DFT results

1. Ti-Ir-Pt compound TiIrPt2 [P4/mmm]: DFT (r2SCAN) mean atomic volume 14.7 A^3/atom
2. CoRhTe6 (cobalt rhodium telluride) [R-3]: DFT (r2SCAN) mean atomic volume 24.2 A^3/atom
3. BiCuNiO4 (bismuth copper nickel oxide) [Imma]: r2SCAN+U mean atomic volume 12.2 A^3/atom
4. V5B2S [I4/mcm]: DFT (r2SCAN) mean atomic volume 10.6 A^3/atom
5. Pd-Au-In compound PdAu2In3 [Cmmm]: DFT (r2SCAN) mean atomic volume 20.5 A^3/atom
6. Ti12PtIn3 [P4/mmm]: DFT (r2SCAN) mean atomic volume 18.1 A^3/atom
7. Mn2IrS6 (manganese iridium sulfide) [P-1]: r2SCAN+rVV10 mean atomic volume 18.6 A^3/atom
8. TiSnSb [Fddd]: DFT (r2SCAN) mean atomic volume 21.8 A^3/atom [experiment: volume = 21.56 Å³/atom (diffraction)]
9. Cu2BrCl3 [C2/m]: r2SCAN+U+rVV10 mean atomic volume 22.0 A^3/atom
10. Nb2V4Ga3N3 (niobium vanadium gallium nitride) [C2/c]: DFT (r2SCAN) mean atomic volume 12.2 A^3/atom
11. Y8GaSe4S3 [R-3m]: DFT (r2SCAN) mean atomic volume 23.2 A^3/atom
12. Sc-Sn compound Sc2Sn [Cmcm]: DFT (r2SCAN) mean atomic volume 22.8 A^3/atom
13. Ra2PaF11 (radium protactinium fluoride) [Ibam]: DFT (r2SCAN) mean atomic volume 20.2 A^3/atom
14. TlH2AsO4 [Fdd2]: DFT (r2SCAN) mean atomic volume 14.2 A^3/atom
15. Mg-Zn-Ga compound Mg5Zn4Ga [P4/mmm]: DFT (r2SCAN) mean atomic volume 17.6 A^3/atom
16. Ca-Ru-Ir compound Ca4RuIr2 [C2/m]: DFT (r2SCAN) mean atomic volume 22.9 A^3/atom